Calculated properties

Q: What does r2SCAN+rVV10 give for F4O2OsRb2(2 0 -1) (C2/m)?
A: The surface energy per unit area is 0.32 J m-2.

Q: What does r²SCAN give for Rh4SbSn (Cmcm)?
A: The vF (rms) is 2.81 10⁵ m/s, the plasma frequency ωp along a is 3.09 eV, the intraband plasma frequency for b-axis polarisation is 2.27 eV and the plasma frequency ωp along c is 3.66 eV.

Task: estimate the strained cells' levels (r2SCAN, without spin-orbit coupling) result for Ga2SnTe (I-42d).
Answer: electron deformation potential 7.1 eV

Q: What does G₀W₀@r2SCAN (with r2SCAN's spin-orbit coupling added) give for O5Pb3Ti (P21)?
A: The calculated G0W0+SOC direct band gap is 4.13 eV and the calculated Eg,dir − Eg (G0W0+SOC) is 0.17 eV.

Task: estimate the GGA-PBEsol result for CaGe2Ni2 (I4/mmm).
Answer: shear elastic modulus 43 GPa and modulus of elasticity 113 GPa

Task: estimate the r2SCAN+U result for MnNiO12V4 (C2).
Answer: E_f -2.22 eV atom⁻¹

Task: estimate the Boltzmann equation in r2SCAN+rVV10 result for Cd2Sn2Bi3P (C2).
Answer: Wigner coherence term as a fraction of the total lattice thermal conductivity at 300 K (r2SCAN, Boltzmann transport) 6.58 % and ⟨Γ/ω⟩ (phonon BTE, r2SCAN, 300 K) 3.17 %

Measurements on OZr3 (R-3c) find a volume of 17.83 Å³/atom (diffraction).
Task: estimate the GGA-PBEsol result for OZr3 (R-3c).
Answer: volume per atom 17.4 Å3/atom

Q: What does r²SCAN give for Sc4SiS2 (C2/m)?
A: The Ep,mid/Ep,max of the three principal plasma energies is 0.86, the flat-surface solar absorptance is 51 %, the visible light transmission (VLT) at 200 nm film thickness is 0.00 %, the −ε′/ε″ (555 nm) is 0.12, the reflectivity R(λ = 555 nm) is 46 % and the 555 nm reflectivity contrast between light polarizations is 7 points.

Q: What does r2SCAN's bands fitted to HSE06's (with spin-orbit coupling) give for Bi2Ca3Te6 (R-3m)?
A: The Eg of the adopted band structure in HSE06 with spin-orbit interaction is 0.27 eV.

Q: What does r²SCAN give for CdN2Zr (P3m1)?
A: The volume per atom is 13.9 Å3/atom.

Task: estimate the r2SCAN+rVV10 result for NiAs-type SbTi(11-23) (P63/mmc).
Answer: workfunction 4.36 eV

Q: What does r2SCAN with the coupling to phonons give for Rh4ZnSi2 (C2/m)?
A: The electronic specific heat coefficient γ calculated with r2SCAN is 7.40 mJ/(mol K²).

Q: What does r²SCAN give for Ag2GeIn2S6 (Cc)?
A: The clamped-ion permittivity ε∞ computed with the r2SCAN functional is 6.18.

Task: estimate the r2SCAN+rVV10 result for Ca2HgSe3 (Cc).
Answer: E_f -1.37 eV atom⁻¹

Task: estimate the r2SCAN+rVV10 result for LaNb7O12(0 1 1) (P21/c).
Answer: surface energy per unit area 1.53 J m-2